DFT results

formula & symmetry & system & experiment & method & remark & result \\
\hline
Zn5SSe2Te2 & I-4m2 & - & - & PET-OMAD-S (machine-learned potential) & - & volume 24 Å³/atom \\
TiAs (titanium monoarsenide) & P213 & (001) face, 7.5 Å slab & - & PBEsol & - & density of states within about 0.4 eV of the Fermi level 0.858 states/eV per atom \\
Zr6Ti12O & R-3m & (11-20) face, 9.0 Å slab & - & PBEsol & - & work function 3.3 eV \\
Cu5SbAs2Se8 & P1 & middle dopant–dopant configuration & - & PBEsol & doubtful: the reference from which the result counts may be unsound & interaction energy of the pair (negative for attraction) -0.865 eV \\
TiIrCoSi & F-43m & (110) face, 6.3 Å slab & - & HSE06 & not the ground state; doubtful: this k-mesh is coarse for a metal & work function 4.5 eV \\
Ba2SnTe3 & P-3m1 & (11-20) face, 11.9 Å slab & - & HISS+SOC & - & electron affinity 2.6 eV \\
Sr5Si2As & I4/mcm & V_Sr^× (8-fold site), 32-atom host supercell & - & r2SCAN & - & mean outward shift of the defect site's first shell of neighbours -0.151 Å; largest shift of a host atom 0.864 Å \\
AgGaSTe & Cc & (010) face, 4.2 Å slab & - & HSE06 & - & computed band gap 3.0 eV \\
BaSr8Ca4 & I4/m & - & - & SevenNet-l3i5 (machine-learned potential) & - & elastic constant C44 9.67 GPa; Poisson's ratio (Hill average) 0.309; longitudinal speed of sound in a polycrystal 2.910 km/s; transverse speed of sound in a polycrystal 1.529 km/s; elastic Debye temperature 137.2 K \\
ScWN3 & P21/m & (010) surface, 6.9 Å film & - & PBEsol & - & electron affinity 3.2 eV \\
PbSnTe2 & R3m & Sn_Pb^×, 28-atom host supercell & - & vdW-DF3-opt1 & - & computed widest gap near the Fermi level 0.453 eV; computed gap between filled and empty levels 0.453 eV \\
epsilon-tantalum(III) nitride & P-62m & - & band gap 0 eV (ε, hexagonal, a metal, no gap) & r2SCAN+rVV10 & - & computed band gap 0.0 eV \\
CaRhCu4 & F-43m & - & - & optPBE-vdW & - & density of states within about 0.4 eV of the Fermi level 0.431 states/eV per atom \\
MgYSc2Zn4 & R-3m & - & - & r2SCAN & - & formation energy -0.3 eV/atom \\
La2PtGa & P21/m & - & - & HSE06 & doubtful: it includes the strain energy of another functional's geometry & formation energy -0.9 eV/atom \\
LiBiZr2O6 & R3 & F_O (site 2 of 2), 16.7% F doping & - & HSE06 & - & computed widest gap near the Fermi level 2.584 eV; computed gap between filled and empty levels 0.000 eV \\
Mg2CeSi2 & P4/mmm & - & volume 20.83 Å³/atom (diffraction) & PBEsol & - & volume 20 Å³/atom \\
α-lanthanum disulphide & - & - & LaS2 (tetragonal): density 4.9 g/cm³ & HSE06 & - & density 4.878 g/cm³; mean distance to the nearest neighbour 2.618 Å; lattice constant a 8.167 Å; lattice constant b 4.132 Å; lattice constant c 8.192 Å; β of the conventional cell 90.13 ° \\
SrLaNiO4 & I4mm & (100) face, 9.5 Å slab & - & optPBE-vdW & doubtful & spin polarisation near the Fermi level -29.24 % \\
stibnite diantimony trisulfide & - & 2D form, 1 ML & - & LDA & - & ionization energy 5.5 eV \\
YIrGa & Pnma & (001) surface, 11.5 Å film & - & r2SCAN & - & work function 3.0 eV \\
heazlewoodite-type nickel subselenide & - & - & - & r2SCAN & - & density of states within about 0.2 eV of the Fermi level 0.419 states/eV per atom \\
Sc2ZrCoCu2Al3 & Amm2 & - & - & PET-OMat-S (machine-learned potential) & without LO-TO splitting & highest zone-center phonon frequency 321 cm-1 \\
InSb5Se4Te5 & Cm & 2D form, 1 ML & - & r2SCAN+D3(BJ) & - & mean distance to the nearest neighbour 2.871 Å; height between the outermost atoms 7.386 Å; lattice constant a 4.140 Å; lattice constant b 21.52 Å \\
ordered Hf1.5Zr0.5C & R-3m & Sc_Hf, 1 of 12 replaced & - & BEEF-vdW & - & density of states within about 0.4 eV of the Fermi level 0.538 states/eV per atom \\
NiAgCu2Al6 & Cm & neutral Al vacancy (site 4 of 6), 30-atom cell & - & r2SCAN & - & density of states within about 0.4 eV of the Fermi level 0.216 states/eV per atom \\
RuSn2 & I4/mcm & Fe substituting for Sn, 1 in 16 & - & PBEsol & - & density of states within about 0.4 eV of the Fermi level 0.690 states/eV per atom; spin polarisation near the Fermi level -4.27 %; net spin moment of the cell 3.197 μB; largest spin moment on one atom 3.034 μB \\
Rh2O3(II)-type gallium sesquioxide & - & - & Ga2O3 (C2/m): volume 10.44 Å³/atom (273 K, diffraction) & MACE-MPA-0 (machine-learned potential) & - & volume 10 Å³/atom \\
La5RuSn2 & Pbam & (010) face, 18.7 Å slab & - & HSE06 & - & computed band gap 0.0 eV \\
Y6CSe3S2 & C2/m & - & - & LDA & doubtful: it includes the strain energy of another functional's geometry & formation energy -1.9 eV/atom \\
Ru2Cl5I & Amm2 & - & - & LDA & - & density of states within about 0.4 eV of the Fermi level 0.736 states/eV per atom \\
NiCuSb2 & P-3m1 & - & volume 18.26 Å³/atom (diffraction) & PBEsol & - & volume 18 Å³/atom \\